Simulation summary

We ran HSEsol on HfTaNb2Ni4Si8 (I4mm) (spins alternating (101) planes) and found that its magnetization M is 0.1 μB per atom.
When RhCo2Ir2Al5 (P4/mmm) (at the lattice parameters of RhCo2Ni2Al5) is calculated with r²SCAN, the mean NN distance is 2.467 Å and the avg. NN distance at the Ir site (8 neighbors) is 2.536 Å.
When C6H20Cl2N2O10 (C2/c) (P = 1.5 GPa) is calculated with rVV10, the cell length a is 16.55 Å, the b-axis length is 7.066 Å, the unit-cell parameter c is 13.27 Å, the ρ is 1.835 g/cm³, the mean NN distance is 1.165 Å and the minimum first-shell coordination distance d_min of Cl is 1.466 Å. Measurements on C6H20Cl2N2O10 (C2/c) find a = 16.86, b = 7.266, c = 14.453 Å (single crystal, 150 K, single-crystal X-ray diffraction, on the paper's own axes).
When Ce2IrGe (P2_1/m) is calculated with GGA-PBEsol, the cell length a is 5.815 Å, the b-axis length is 4.056 Å, the unit-cell parameter c is 8.107 Å, the ρ is 10.03 g/cm³, the mean NN distance is 2.784 Å and the β (conventional cell) is 109.3 deg.
When Ni2GeS4 (Fd-3m) is calculated with LDA (VWN), the average DOS within approximately ±0.4 eV of the Fermi level is 0.674 states/eV per atom.
We ran HSE06 on SnHg3S4 (P-43m) and found that its theoretical VBM–CBM gap is 1.0 eV.
When CrCoPt2 (P4/mmm) (ε_biax = +1.5% in the (001) plane) is calculated with HSE06, the theoretical VBM–CBM gap is 0.0 eV.
We ran r²SCAN on Nb4WCr3N4 (Amm2) (+1% uniaxial strain along [100], other dimensions held) and found that its mean NN distance is 2.096 Å, its minimum first-shell coordination distance d_min of N is 2.028 Å and its largest N–ligand distance in the first coordination shell is 2.344 Å.
We ran LAK on Li2SnGeS4 (Cm) (-0.5% biaxial strain in the (100) plane) and found that its me* is 0.59 mₑ.
We ran MACE-MPA-0 (machine-learned potential) on AgCu (P21/m) and found that its isotropic shear modulus μ (Hill approximation) is 30.22 GPa, its aggregate Young's modulus Y (VRH) is 82.30 GPa, its isotropic Poisson ratio (VRH) is 0.362, its longitudinal wave speed cL in a polycrystal is 3.849 km s⁻¹, its isotropic aggregate VS is 1.792 km s⁻¹ and its Debye characteristic temperature from elastic data is 242.9 K.
When In2Cu2Hf2Se5S (Pm) (+3% [100] uniaxial strain, lateral dimensions fixed) is calculated with r²SCAN, the theoretical VBM–CBM gap is 0.7 eV.
When Sr3Ga2O6 (I4/mmm) is calculated with MACE-MPA-0 (machine-learned potential), the elastic constant C44 is 54.53 GPa and the isotropic Poisson ratio (VRH) is 0.295.
We ran SevenNet-l3i5 (machine-learned potential) on BaZrAs2 (P6_3/mmc) and found that its formation energy is -1.1 eV/atom.
When GeSnS2Se2 (Cm) is calculated with HSE06+D3(BJ), the theoretical direct band gap is 1.292 eV.
When Pb3Sb2O8 (C2/m) (+3% biaxial strain in the (001) plane, other dimensions held) is calculated with r2SCAN+rVV10, the me* is 0.41 mₑ.
When Ti3Ag3Co2 (R-3m) is calculated with r²SCAN (remark: doubtful: a missing or small moment may come from starting with too little spin, or none), the average DOS within approximately ±0.2 eV of the Fermi level is 1.071 states/eV per atom.
When CuAu2Sb (Pmmm) is calculated with GGA-PBEsol, the formation energy is 0.2 eV/atom.
We ran rSCAN on Al2B4SbAs5 (Cm) (remark: doubtful: it includes the strain energy of another functional's geometry) and found that its formation energy is 0.0 eV/atom.
We ran LAK on LaYCN2O2 (P3m1) and found that its hole effective mass (harmonic mean over directions) is 2.160 mₑ.
When Mg4In2AsPN8 (Pm) is calculated with HSE06, the theoretical VBM–CBM gap is 3.1 eV.
We ran rVV10 on C4H6N6O3 (C2/c) (ε_biax = -2.4% in the (001) plane) (remark: doubtful) and found that its me* is 8.47 mₑ.
We ran GGA-PBEsol on double perovskite Sr2AlTaO6 (+1.5% (110) biaxial strain, out-of-plane dimension fixed) and found that its median energy of optical transitions is 8.439 eV, its energy difference ΔE with respect to the unstrained lattice is 6.626 meV atom⁻¹ and its average in-plane stress (σxx + σyy)/2 (tensile > 0) is 6.172 GPa.
We ran GGA-PBEsol on Sr2NiF6 (P-3m1) and found that its atomic volume is 12 A^3/atom.
When InZrN2 (P4/mmm) is calculated with r²SCAN, the elastic constant C13 is 131.4 GPa, the elastic constant C33 is 307.3 GPa, the elastic constant C44 is 53.83 GPa, the isotropic Poisson ratio (VRH) is 0.314, the longitudinal wave speed cL in a polycrystal is 6.371 km s⁻¹ and the isotropic aggregate VS is 3.316 km s⁻¹.
When Cd5Hg3S8 (P3m1) is calculated with PET-OMat-S+D3(BJ) (machine-learned potential), the isotropic shear modulus μ (Hill approximation) is 15.53 GPa, the aggregate Young's modulus Y (VRH) is 42.75 GPa, the elastic constant C11 is 79.20 GPa, the elastic constant C12 is 50.31 GPa, the elastic constant C13 is 42.61 GPa and the elastic constant C33 is 88.22 GPa.
We ran rev-vdW-DF2 on BNH5Cl (Cmc21) and found that its strong-absorption onset (α = 10 μm⁻¹) is 6.458 eV, its reflectance (589 nm) is 6.955 %, its RI at 589 nm is 1.716, its imaginary refractive index (589 nm) is 0.000, its RI at 193 nm is 2.185 and its imaginary refractive index (193 nm) is 0.129.
When Au2HgSiSSe3 (Cm) is calculated with HSE06, the avg. NN distance at the Au site (4 neighbors) is 2.745 Å.
We ran HSE06 on HfZr2CoNi2Al3 (Amm2) (+2% (001) biaxial strain, out-of-plane dimension fixed) and found that its theoretical VBM–CBM gap is 0.0 eV.
We ran r²SCAN on MnPd11 (Immm) (spins alternating (001) planes) (remark: doubtful: it includes the strain energy of another functional's geometry) and found that its ΔE vs. FM start is 50.64 meV per Mn atom.
When HfSn4Se10 (P-3m1) (ε_biax = +0.5% in the (0001) plane) is calculated with LDA, the hole effective mass (harmonic mean over directions) is 0.687 mₑ.
When FeB (Cmcm) is calculated with TPSS, the magnetization M is 0.7 μB per atom. Experimentally, FeB (FeB type, Pnma) has a saturation moment per atom of 0.56 μB (bulk magnetic measurements).
We ran PET-OMat-S (machine-learned potential) on Fe3Al2Ga (P-3m1) and found that its bulk modulus K is 167 GPa.